DFT results

1. TaWMo in Fmm2, +1.6% isotropic strain within the (001) plane: LDA a 3.213 Å, lattice parameter b 4.582 Å, cell length c 13.16 Å, density 15.79 g/cm³, average distance from each atom to its closest neighbor 2.691 Å, shortest W–X distance (X in the first shell) 2.667 Å
2. MgCd2ZnO4 in P3m1, -1.5% isotropic strain within the (0001) plane: GGA-PBEsol a 3.345 Å, cell length c 11.38 Å, density 5.702 g/cm³, average distance from each atom to its closest neighbor 2.036 Å, shortest O–X distance (X in the first shell) 1.938 Å, largest O–ligand distance in the first coordination shell 2.196 Å
3. Ti6TaVC4 in Cm: GGA-PBE a 10.49 Å, lattice parameter b 6.045 Å, cell length c 6.059 Å, density 5.985 g/cm³, average distance from each atom to its closest neighbor 2.079 Å, conventional unit cell angle β 125.0 deg
4. TiRuNi2Si8 in P2/m: r²SCAN a 6.262 Å, lattice parameter b 3.766 Å, cell length c 7.505 Å, density 4.775 g/cm³, average distance from each atom to its closest neighbor 2.340 Å, conventional unit cell angle β 105.2 deg
5. rock-salt lutetium monotelluride: GGA-PBEsol a 5.948 Å, density 9.549 g/cm³, average distance from each atom to its closest neighbor 2.974 Å, min. NN distance for Lu 2.974 Å [observed: a = 5.953 Å (NaCl type, 298 K)]
6. Mg2ZnO3 in I4/mmm, +1.6% isotropic strain within the (001) plane: GGA-PBEsol a 3.044 Å, cell length c 12.52 Å, density 4.636 g/cm³, average distance from each atom to its closest neighbor 2.082 Å, shortest Mg–X distance (X in the first shell) 2.070 Å, largest Mg–ligand distance in the first coordination shell 2.153 Å
7. Li16Nb2N8O in R-3, -0.8% biaxial strain in the (0001) plane: GGA-PBE a 5.927 Å, cell length c 25.61 Å, density 2.717 g/cm³, average distance from each atom to its closest neighbor 2.005 Å, shortest O–X distance (X in the first shell) 1.988 Å, largest O–ligand distance in the first coordination shell 2.026 Å [observed: unstrained Li16Nb2N8O (R-3): a = 5.984 Å (single crystal, single-crystal diffraction)]
8. Ag3Sb in P-6m2: GGA-PBEsol a 3.066 Å, cell length c 9.438 Å, density 9.624 g/cm³, average distance from each atom to its closest neighbor 2.892 Å, shortest Ag–X distance (X in the first shell) 2.835 Å, largest Ag–ligand distance in the first coordination shell 3.068 Å [observed: Ag3Sb (dyscrasite): density 9.7 g/cm³]
9. Zr4CAs4 in I4/mmm, pressurized to 1 GPa: GGA-PBEsol a 4.627 Å, cell length c 21.41 Å, density 4.901 g/cm³, average distance from each atom to its closest neighbor 2.495 Å, shortest As–X distance (X in the first shell) 2.580 Å, largest As–ligand distance in the first coordination shell 2.822 Å
10. NbO2 in I41/amd, +0.5% uniaxial strain along [110]: r²SCAN a 4.016 Å, cell length c 8.802 Å, density 5.844 g/cm³, average distance from each atom to its closest neighbor 2.009 Å, shortest O–X distance (X in the first shell) 2.009 Å, largest O–ligand distance in the first coordination shell 2.151 Å [observed: unstrained NbO2 (tetragonal, I41/a): density 5.9 g/cm³ (theoretical density)]
11. WMoSe4 in P-6m2, +4.5% isotropic strain within the (0001) plane: PBE+D3(BJ) a 3.427 Å, cell length c 12.54 Å, density 7.753 g/cm³, average distance from each atom to its closest neighbor 2.563 Å, shortest Mo–X distance (X in the first shell) 2.561 Å, largest Mo–ligand distance in the first coordination shell 2.561 Å
12. PbSi5N8 in R-3m: GGA-PBEsol a 5.652 Å, cell length c 14.27 Å, density 5.800 g/cm³, average distance from each atom to its closest neighbor 1.856 Å, shortest Pb–X distance (X in the first shell) 2.136 Å, largest Pb–ligand distance in the first coordination shell 2.136 Å
13. Hf2TaS5Se in P3m1, uniaxial strain ∥ [1-100]: +3%: PBE+D3(BJ) a 3.602 Å, cell length c 17.37 Å, density 6.735 g/cm³, average distance from each atom to its closest neighbor 2.528 Å, shortest Ta–X distance (X in the first shell) 2.495 Å, largest Ta–ligand distance in the first coordination shell 2.641 Å
14. Ga5AlAs6 in Cm, +0.5% isotropic strain within the (001) plane: r²SCAN a 14.95 Å, lattice parameter b 4.018 Å, cell length c 9.525 Å, density 4.981 g/cm³, average distance from each atom to its closest neighbor 2.455 Å, shortest Ga–X distance (X in the first shell) 2.449 Å
15. SnSi7C4Ge4 in P3m1: GGA-PBEsol a 3.245 Å, cell length c 26.75 Å, density 4.449 g/cm³, average distance from each atom to its closest neighbor 2.103 Å, shortest Ge–X distance (X in the first shell) 2.298 Å, largest Ge–ligand distance in the first coordination shell 2.449 Å
16. Bi2AuCuS4 in Pm, +1.5% isotropic strain within the (001) plane: GGA-PBEsol a 6.481 Å, lattice parameter b 4.061 Å, cell length c 6.870 Å, density 7.409 g/cm³, average distance from each atom to its closest neighbor 2.463 Å, shortest Bi–X distance (X in the first shell) 2.737 Å
17. rhombohedral perovskite lanthanum manganite, spin-paired calculation: GGA-PBEsol a 5.395 Å, cell length c 12.95 Å, density 7.384 g/cm³, average distance from each atom to its closest neighbor 2.015 Å [observed: LaMnO3 (perovskite, R-3c): a = 5.528, c = 13.345 Å (XRD Rietveld refinement); LaMnO3 (trigonal R-3c): density 6.785 g/cm³ (polycrystal, XRD Rietveld)]
18. TiMoCN in R3m: GGA-PBE a 3.041 Å, cell length c 15.11 Å, density 6.988 g/cm³, average distance from each atom to its closest neighbor 2.128 Å
19. calcite-type chromium borate: PBE+U a 4.647 Å, cell length c 14.59 Å [observed: a = 4.573, c = 14.23 Å (diffraction)]
20. Mn2AgAl in P4/mmm, spin-paired calculation: LDA a 2.537 Å, cell length c 7.753 Å, density 8.141 g/cm³, average distance from each atom to its closest neighbor 2.537 Å
21. Al12PbSn in P4/mmm, pressurized to 6 GPa: GGA-PBE a 5.905 Å, cell length c 11.81 Å, density 2.619 g/cm³, average distance from each atom to its closest neighbor 2.608 Å, mean distance d_avg of the 5 nearest atoms from the Al site 2.492 Å
22. Pb2SnV6O18 in R3m: PBE+U a 10.04 Å, cell length c 12.23 Å
23. Mg2H2O3, isolated sheet: GGA-PBEsol a 3.062 Å, separation of the outermost nuclei along the surface normal 6.443 Å, shortest O–X distance (X in the first shell) 0.967 Å, largest O–ligand distance in the first coordination shell 2.145 Å
24. MoSiC2 in P3m1, pressurized to 12 GPa: GGA-PBEsol a 3.041 Å, cell length c 10.86 Å, density 5.654 g/cm³, average distance from each atom to its closest neighbor 1.896 Å, shortest C–X distance (X in the first shell) 1.848 Å, largest C–ligand distance in the first coordination shell 2.066 Å
25. WMoS2Se2 in R3m, pressurized to 1 GPa: PBE+D3(BJ) a 3.209 Å, cell length c 36.65 Å, density 7.648 g/cm³, average distance from each atom to its closest neighbor 2.445 Å, shortest Se–X distance (X in the first shell) 2.521 Å, largest Se–ligand distance in the first coordination shell 2.527 Å
26. NbVO5 in Cm, at 12 GPa: GGA-PBEsol a 12.10 Å, lattice parameter b 3.627 Å, cell length c 3.844 Å, density 4.410 g/cm³, average distance from each atom to its closest neighbor 1.756 Å, shortest O–X distance (X in the first shell) 1.606 Å
27. Pb2Si6C7Ge in P3m1, -2.4% biaxial strain in the (0001) plane: rev-vdW-DF2 a 3.141 Å, density 5.807 g/cm³, average distance from each atom to its closest neighbor 1.986 Å, shortest C–X distance (X in the first shell) 1.841 Å, largest C–ligand distance in the first coordination shell 2.319 Å
28. Hf3Ni2Al in Fd-3m: GGA-PBE a 11.71 Å
29. MoReS2Se2 in P3m1: PBE+D3(BJ) a 3.183 Å, cell length c 12.42 Å, density 7.681 g/cm³, average distance from each atom to its closest neighbor 2.438 Å
30. InAlSe2 in Cm, uniaxial strain ∥ [100]: +1%: PBE+D3(BJ) a 11.48 Å, lattice parameter b 3.938 Å, cell length c 13.45 Å, density 5.249 g/cm³, average distance from each atom to its closest neighbor 2.574 Å, shortest In–X distance (X in the first shell) 2.672 Å
31. Zr2NCl in P-6m2, +2.4% isotropic strain within the (0001) plane: GGA-PBE a 3.225 Å, cell length c 7.012 Å, density 6.096 g/cm³, average distance from each atom to its closest neighbor 2.464 Å, shortest Zr–X distance (X in the first shell) 2.361 Å, largest Zr–ligand distance in the first coordination shell 2.361 Å
32. K2In2V2O7 in P1: PBE+U a 5.468 Å, lattice parameter b 5.470 Å, cell length c 7.254 Å